DFT results

HSE06+D3 gives NaCl-type RbBr a bulk modulus B0 of 16 GPa. Experiment gives it a bulk modulus of 13.8 GPa.
LAK predicts that face-centered cubic Sr has a bulk modulus B0 of 12 GPa. In experiments on Sr (Fm-3m), the bulk modulus is 11.6 GPa (fcc).
r2SCAN+D4 predicts that cubic BaZrO3 has a bulk modulus B0 of 165 GPa.
PBE, Reuss's bound, as under hydrostatic pressure gives Li2B4O7 [I41cd] a bulk modulus B0 of 36 GPa.
RPBE gives cubic EuF2 a bulk modulus B0 of 55 GPa. In experiments on it, the bulk modulus is 64.4 GPa (fluorite, single crystal, 300 K, adiabatic, from single-crystal constants, ultrasonic pulse).
LAK gives hexagonal MgB2 a bulk modulus B0 of 158 GPa. Measurements on it find a bulk modulus of 143.9 GPa (ceramic, resonant ultrasound spectroscopy).
revPBE+D3 predicts that monoclinic ZrO2 has a bulk modulus B0 of 152 GPa. As measured, it has a bulk modulus of 210 GPa (ZrO2 type, 7-coordinated).
AM05 gives zircon-type GdVO4 a bulk modulus B0 of 127 GPa. In the lab, it shows a bulk modulus of 114.6 GPa (powder, ultrasonic measurements).
HSE06+D3 predicts that crocoite (PbCrO4) (remark: D3 may have made this false) has a bulk modulus B0 of 48 GPa. When it is measured, the bulk modulus is 57 GPa (powder, 295 K, X-ray diffraction in a diamond cell).
r2SCAN0 predicts that KPb2Cl5 [P2_1/c] (remark: it relaxed far from the starting structure) has a bulk modulus B0 of 24 GPa.
PBE0 predicts that AlB2-type CrB2 has a bulk modulus B0 of 244 GPa. Experiment gives it a bulk modulus of 230 GPa (powder, high-pressure X-ray diffraction).
vdW-DF-cx gives CsSCN [Pnma] a bulk modulus B0 of 13 GPa. In experiments on it, the bulk modulus is 13.2 GPa (adiabatic).
vdW-DF-cx predicts that B1 AgBr has a bulk modulus B0 of 50 GPa. Experimentally, it has a bulk modulus of 40.5 GPa.
PBEsol, Reuss's bound, as under hydrostatic pressure gives calcite CaCO3 [R-3c] a bulk modulus B0 of 77 GPa. As measured, CaCO3 (R-3c) has a bulk modulus of 76.1 GPa (Brillouin spectroscopy).
PBE0 predicts that Cr2O3 [R-3c] has a bulk modulus B0 of 240 GPa. Experimentally, it has a bulk modulus of 238 GPa (eskolaite, isothermal).
PET-OMat, Reuss's bound at 300 K, on a structure that the potential relaxed and DFT didn't predicts that B2 MgAg [Pm-3m] has a bulk modulus B0 of 57 GPa. As measured, it has a bulk modulus of 65.5 GPa (beta', single crystal, 300 K, from single-crystal elastic constants).